## Ir3RuTe8 (space group R-3)
r2SCAN results
crystallographic density Dx: 10.35 g/cc
nearest-neighbor distance averaged over all atoms: 2.664 Å
lattice parameter along the a axis: 9.180 Å
lattice parameter c: 11.21 Å
average of the 3 shortest interatomic distances from the Te site: 2.676 Å

## α-BiFeO3, [1-100]–[11-20] shear strain: +1.8%
HSE06 results
theoretical direct gap Eg,dir: 3.561 eV
highest spin magnetic moment among all atomic sites: 4.063 Bohr magnetons
E(ε) − E(0): 0.726 meV atom⁻¹
shear stress: 1.006 GPa
observed: unstrained BiFeO3 (rhombohedrally distorted perovskite, R3c): ordered moment 4.11 μB (single crystal, for Fe)

## ordered As2S1.5Te1.5 (space group Cm)
PET-OMat-S+D3(BJ) (machine-learned potential) results
lowest Γ-point phonon frequency excluding acoustic modes (imaginary reported as negative): 14.13 1/cm

## ordered Mg0.5Zn0.25Cd0.25Se0.25Te0.75 (space group Pm)
HSE06 results
average of the 4 shortest interatomic distances from the Zn site: 2.638 Å

## Li3AgLu4Se8 (space group P-3m1)
r²SCANh results
theoretical direct gap Eg,dir: 2.272 eV
median photon energy hν for optical transitions: 6.335 eV

## Na2ScSbSe2S2 (space group P2/m)
r2SCAN results
reciprocal of the direction-averaged inverse hole effective mass: 0.376 m0

## SbAs5S3Se6 (space group Cm), -1.5% uniaxial strain along [100]
HSEsol results
theoretical E_gap: 0.80 eV

## V5CdC2 (space group Immm)
PBEsol results
elastic-constant Debye temperature TD: 538.1 K

## LiLa2NbO6 (space group P21/c)
r2SCAN results
mean atomic volume: 12.9 Å³ per atom

## Fe3Ir2PdNi6 (space group Pmm2), (001) biaxial strain, ε = +2.4%
PBEsol results
near-Fermi-level density of states (DOS, window half-width ≈ 0.4 eV): 1.053 states/eV per atom
spin polarization around the Fermi energy: -28.74 %
highest spin magnetic moment among all atomic sites: 2.989 Bohr magnetons
E(ε) − E(0): 11.58 meV atom⁻¹
mean biaxial stress (tension positive): 6.251 GPa

## As2O3 (space group R3m), uniaxially strained by -1% along [1-100]
PET-OMat-S+D3(BJ) (machine-learned potential) results
E(ε) − E(0): 0.605 meV atom⁻¹
σ_uniaxial (tensile > 0): -1.079 GPa

## Sc4NbP5 (space group Immm)
SevenNet-l3i5 (machine-learned potential) results
bulk modulus B: 114 GPa

## Sr2LiAgP2 (space group Pmm2)
PBEsol results
G_Hill: 33.63 GPa
VRH-averaged elastic modulus E: 83.47 GPa
ν_VRH: 0.241
isotropic aggregate VP: 4.752 km/s
transverse sound velocity vt of the polycrystalline aggregate: 2.776 km/s
elastic-constant Debye temperature TD: 325.5 K

## SnS2, two-dimensional (2D) nanosheet
LDA results
reciprocal of the direction-averaged inverse hole effective mass: 0.450 m0

## Tl2PbSe3 (space group C2/m)
optB88-vdW results
remark: doubtful: it includes the strain energy of another functional's geometry
formation energy: -0.41 eV per atom

## MgRuCo2C (space group P4/mmm), +3% biaxial strain in the (001) plane
optPBE-vdW results
near-Fermi-level density of states (DOS, window half-width ≈ 0.2 eV): 0.968 states/eV per atom
spin polarization around the Fermi energy: -64.41 %
highest spin magnetic moment among all atomic sites: 0.923 Bohr magnetons
magnetocrystalline anisotropy per atom (positive favours an easy axis over an easy plane): -0.057 meV atom⁻¹
E_MCA/V (easy axis positive): -0.770 MJ/m³
element-resolved orbital moment for the most magnetic element: 0.024 Bohr magnetons

## Mo2CrTaN4 (space group P-3m1), lattice parameters set to Mo2CrRuN4 values
PBEsol results
theoretical E_gap: 0.00 eV

## HfIrSb (space group P4/nmm)
PET-OMat-S (machine-learned potential) results
mean atomic volume: 22.4 Å³ per atom

## DyCuPb (space group F-43m)
PBEsol results
lattice parameter along the a axis: 6.499 Å
crystallographic density Dx: 10.48 g/cc
nearest-neighbor distance averaged over all atoms: 2.814 Å

## Cs4IrS4 (space group C2/m)
MACE-MPA-0 (machine-learned potential) results
remark: not the ground state
formation energy: -0.78 eV per atom

## Pd5AuSb (space group P4/mmm)
PBEsol results
lowest Γ-point phonon frequency excluding acoustic modes (imaginary reported as negative): 93.04 1/cm

## AlSI (space group P21/m)
r²SCAN+D3(BJ) results
bulk modulus B: 15 GPa

## In4Ga3P5Bi2 (space group R3m)
PET-OMat-S (machine-learned potential) results
lowest Γ-point phonon frequency excluding acoustic modes (imaginary reported as negative): -34.81 1/cm

## ordered CuIn2.5Ga0.5P2S2 (space group I-42m)
HSE06 results
lattice parameter along the a axis: 5.708 Å
lattice parameter c: 22.47 Å
crystallographic density Dx: 4.641 g/cc
nearest-neighbor distance averaged over all atoms: 2.411 Å